Relaxed structures from a DFT study of Na on Al's site in AlN (P63mc)

They can include metastable forms and reference structures, such as a clean host or a free molecule. Learned potentials proposed many of the starting structures, and made any amorphous part.

A periodic cell (Al31N32Na, net moment 2 μB), relaxed in HSE06 with forces of up to 0.17 eV/Å left:
64
Lattice="7.7677 2.6908 -4.9791 -1.5535 8.0724 -4.9791 7.7677 2.6908 4.9791" pbc="T T T"
N 4.652 9.873 -8.05
N 7.764 9.865 -8.034
Al 3.112 8.97 -7.468
Al 6.194 8.978 -7.465
N 7.758 6.606 -5.683
N 4.651 6.272 -5.557
N 3.128 8.953 -5.569
N 6.206 8.99 -5.568
N 9.328 8.971 -5.564
N 10.862 11.622 -5.559
Na 7.798 4.512 -5.012
Al 3.101 7.167 -4.968
Al 4.658 9.871 -4.967
Al 7.772 9.852 -4.97
Al 10.873 9.864 -4.962
Al 12.397 12.568 -4.978
Al 6.139 7.223 -4.942
Al 9.374 7.213 -4.935
N 1.559 4.493 -3.084
N 4.647 4.479 -3.065
N 10.876 4.478 -3.053
N 3.103 7.171 -3.074
N 6.207 7.174 -3.06
N 9.31 7.168 -3.06
N 12.397 7.188 -3.089
N 4.658 9.845 -3.091
N 7.76 9.837 -3.082
N 10.857 9.864 -3.066
N 13.943 9.88 -3.086
N 7.781 4.491 -2.811
Al 3.102 3.586 -2.487
Al 6.216 3.596 -2.468
Al 1.558 6.276 -2.482
Al 4.654 6.265 -2.487
Al 10.871 6.276 -2.465
Al 3.116 8.961 -2.47
Al 6.202 8.972 -2.475
Al 9.314 8.962 -2.476
Al 12.411 8.965 -2.478
Al 9.317 3.589 -2.429
Al 7.757 6.274 -2.43
N 1.836 0.732 -0.701
N 13.78 6.171 -0.666
N 3.093 3.577 -0.58
N 6.178 3.573 -0.554
N 4.644 6.273 -0.59
N 10.83 6.268 -0.579
N 6.198 8.975 -0.579
N 9.33 8.954 -0.583
N 9.34 3.567 -0.526
N 7.745 6.316 -0.524
Al 7.754 4.483 -0.051
Al 3.195 1.815 0.048
Al 4.652 4.489 0.01
Al 10.888 4.479 0.004
Al 12.407 7.15 0.004
Al 6.176 7.186 0.006
Al 9.318 7.172 0.011
Al 7.767 9.778 0.043
N 7.755 4.483 1.918
N 10.89 4.493 1.897
Al 9.332 3.575 2.381
Al 7.75 6.3 2.388
Al 6.173 3.571 2.499

A periodic cell (Al31N32Na, net moment 2 μB), relaxed in DD-RSH-CAM:
64
Lattice="7.7677 2.6908 -4.9791 -1.5535 8.0724 -4.9791 7.7677 2.6908 4.9791" pbc="T T T"
N 4.657 9.874 -8.039
N 7.772 9.863 -8.035
Al 3.105 8.976 -7.455
Al 6.212 8.972 -7.442
N 4.659 6.289 -5.556
N 7.759 6.503 -5.644
N 3.122 8.971 -5.561
N 6.194 9.011 -5.558
N 9.347 8.999 -5.557
N 10.874 11.649 -5.563
Na 7.766 4.442 -5.016
Al 3.107 7.183 -4.971
Al 6.23 7.205 -4.978
Al 9.291 7.197 -4.98
Al 7.774 9.849 -4.978
Al 4.662 9.87 -4.968
Al 10.874 9.866 -4.961
Al 4.578 4.525 -4.942
Al 12.415 12.482 -4.933
N 1.569 4.496 -3.09
N 4.66 4.492 -3.061
N 10.872 4.486 -3.058
N 3.105 7.179 -3.079
N 6.208 7.182 -3.066
N 9.312 7.18 -3.071
N 12.394 7.198 -3.088
N 7.765 9.849 -3.086
N 4.652 9.852 -3.082
N 10.866 9.878 -3.063
N 13.954 9.886 -3.091
N 7.765 4.468 -2.812
Al -0.007 3.631 -2.476
Al 3.1 3.595 -2.478
Al 1.564 6.274 -2.466
Al 4.663 6.291 -2.484
Al 7.762 6.267 -2.47
Al 10.853 6.288 -2.485
Al 3.107 8.962 -2.48
Al 6.212 8.968 -2.49
Al 9.318 8.963 -2.487
Al 12.424 8.982 -2.479
Al 6.216 3.595 -2.431
Al 9.313 3.588 -2.428
N 1.837 0.73 -0.705
N 13.692 6.12 -0.704
N 3.092 3.593 -0.581
N 4.654 6.293 -0.589
N 7.757 6.315 -0.554
N 10.852 6.277 -0.589
N 6.215 8.985 -0.58
N 9.339 8.953 -0.586
N 6.167 3.587 -0.524
N 9.348 3.578 -0.522
Al 7.76 4.497 -0.053
Al 3.181 1.834 0.041
Al 4.628 4.511 0.004
Al 10.89 4.491 0.005
Al 6.202 7.176 0.01
Al 9.312 7.169 0.012
Al 7.791 9.776 0.048
N 7.76 4.492 1.921
N 10.892 4.502 1.892
Al 6.182 3.588 2.38
Al 9.336 3.582 2.376
